First-principles data

ramsdellite titanium dioxide, +1.5% uniaxial strain along [010] / r²SCAN / volume 11.4 Å³/atom [expt.: unstrained TiO2 (Pnma): volume = 11.43 Å³/atom (diffraction)]